{"formula": "thorium oxysulfide", "sg": "P4/nmm, No. 129", "xc": "DFT-PBE", "lattice constant a [Å]": 3.980, "lattice constant c [Å]": 6.796, "experiment": "a = 3.963, c = 6.746 Å (diffraction)"}
{"formula": "alpha-BiB3O6", "sg": "C2", "xc": "LDA, Reuss's bound, as under hydrostatic pressure", "bulk modulus [GPa]": 19, "experiment": "bulk modulus 38 GPa (high-pressure powder XRD)"}